Calculated properties

compound & symmetry & case & expt. & functional & remark & result \\
\hline
BeCd₃S₄ & P-43m, #215 & +1% (001) biaxial strain & - & TASK & - & calculated smallest direct gap 3.138 eV \\
BaS & R3m, #160 & with the lattice vectors of SrS & unstrained BaS (phase not stated): smallest direct gap = 3.94 eV (2 K, at X) & HSE06 & - & calculated smallest direct gap 3.170 eV \\
BaO₆Sr₂Zn₃ & C2, #5 & pressurized to 4.5 GPa & - & DD-r2SCANH & - & calculated smallest direct gap 5.235 eV \\
Al₂Bi₃Ga & Pmn2₁, #31 & with the lattice vectors of GaAl₂Sb₃ & - & r²SCAN & doubtful: the gap is so narrow that the bands may be crossed or inverted & calculated smallest direct gap 0.126 eV \\
CsRbBi2S4 & C2 & - & - & PBEsol & - & calculated smallest direct gap 1.870 eV \\
BeZnSTe & R3m & +1.6% uniaxial strain along [0001] & - & HSE06 & - & calculated smallest direct gap 1.660 eV \\
Sn2Ge2S3Se & Cm & +2% biaxial strain in the (001) plane & - & HSE06 & - & calculated smallest direct gap 0.266 eV \\
Cl₂FrK & R-3m, #166 & - & - & revPBE0+SOC & - & calculated smallest direct gap 6.657 eV \\
Ba₂H₄Pd & I4/mmm, #139 & - & - & HSE06 & - & calculated smallest direct gap 2.325 eV; hole mass (harmonic mean over directions) 1.591 m_e; shear modulus (Hill average) 11.41 GPa; Young's modulus (Hill average) 30.45 GPa; elastic constant C11 65.64 GPa; elastic constant C12 11.90 GPa \\
YZnSbS & R-3m & - & - & LDA & - & calculated smallest direct gap 0.161 eV \\
ordered Ge₀.₅Sn₀.₅O₂ & P2/c, #13 & - & - & B1WC & - & calculated smallest direct gap 3.180 eV \\
Sn2F3Br & Cmcm & - & - & HSE06 & - & calculated smallest direct gap 3.667 eV \\
2H-BaNiO₃ & - & - & - & OFR2 & - & calculated smallest direct gap 1.381 eV \\
ordered Cd₀.₅Zn₀.₅Se & P-4m2, #115 & +2% (001) biaxial strain, out-of-plane dimension fixed & unstrained Cd0.5Zn0.5Se (alloy, F-43m): band gap = 2.1 eV (experimental value quoted from Adachi's 2009 compilation) & r2SCAN0 & - & calculated smallest direct gap 2.638 eV \\
Li3NbS3Te & R3m & -1% biaxial strain in the (0001) plane & - & DSH & - & calculated smallest direct gap 4.594 eV \\
ordered MgS₀.₅Te₀.₅ & P3m1, #156 & - & - & HSE06 & - & calculated smallest direct gap 2.296 eV \\